compound & space group & system & experiment & theory & calculated band gap E$_{g}$ [eV] \\
\hline
Ir$_{2}$Ni$_{4}$In$_{2}$BC & I4/mmm, no. 139 & - & - & SOGGA & 0.0 \\
ordered Sc$_{0.5}$Ga$_{0.5}$N & C2/m, no. 12 & - & - & DD-RSH-CAM & 2.7 \\
HfZnIn$_{2}$ & P4/mmm, no. 123 & - & - & PBEsol & 0.0 \\
SrBi$_{2}$O$_{4}$ & C2/m, no. 12 & - & - & HSE06+D3(BJ) & 3.7 \\
Sr$_{2}$Tl$_{3}$GaP$_{4}$ & Cm, no. 8 & - & - & LDA & 0.0 \\
Cd$_{2}$SnGeP$_{4}$ & I$\bar{4}$, no. 82 & - & - & mBEEF & 1.1 \\
β-Be$_{3}$N$_{2}$ & - & (0001) in-plane biaxial strain of +2.4%, no out-of-plane cell relaxation & Be3N2 (Ia-3): band gap = 3.8 eV (film, ellipsometry) & RS-DDH & 5.2 \\
InAlB2P4 & Pmm2 & at 10 GPa & - & HSE06 & 0.7 \\
CaN$_{6}$ & Fddd, no. 70 & - & - & optPBE-vdW & 3.5 \\
LaAu2Si2 & I4/mmm & - & - & HSEsol & 0.0 \\
Zr$_{2}$AlN$_{3}$ & Immm, no. 71 & - & - & HSE06 & 0.0 \\
ScZrTi$_{2}$As$_{2}$ & I4mm, no. 107 & - & - & r2SCAN & 0.0 \\
La2GeSi & Amm2 & - & - & r2SCAN & 0.0 \\
ZnTa2O6 & C2/m & - & ZnTa2O6 (Pbcn): band gap = 4.36 eV & PBEsol & 3.8 \\
SrBaNI & P-6m2 & - & - & HSEsol & 2.5 \\
HfTiN$_{2}$O & I4mm, no. 107 & +1.6% (110) biaxial strain & - & r2SCAN & 1.3 \\
Cu$_{2}$ZnSnS$_{4}$ & I$\bar{4}$, no. 82 & under uniaxial strain of +3% in the [001] direction, other dimensions fixed & - & evGW0@r²SCAN & 0.9 \\
BeMg2CdTe4 & Cm & - & - & HSE06 & 2.7 \\
BaTa$_{2}$O$_{6}$ & P$\bar{3}$1m, no. 162 & - & BaTa2O6 (orthorhombic): band gap = 4.1 eV & HSE06 & 5.9 \\
TiOs$_{2}$Ge & Fm$\bar{3}$m, no. 225 & - & - & HLE17 & 0.0 \\
4H-SnS$_{2}$ & P6$_{3}$mc, no. 186 & - & band gap = 2.22 eV (4-layer polytype, optical absorption) & DD-RSH-CAM & 2.4 \\
chalcopyrite ZnSnN$_{2}$ & I$\bar{4}$2d, no. 122 & (001) in-plane biaxial strain of +1%, no out-of-plane cell relaxation & - & M06-SX & 1.5 \\
InAl$_{2}$BAs$_{4}$ & Amm2, no. 38 & - & - & HISS+SOC & 0.9 \\
AcLaTl2Se4 & P2/m & - & - & HSE12s & 2.2 \\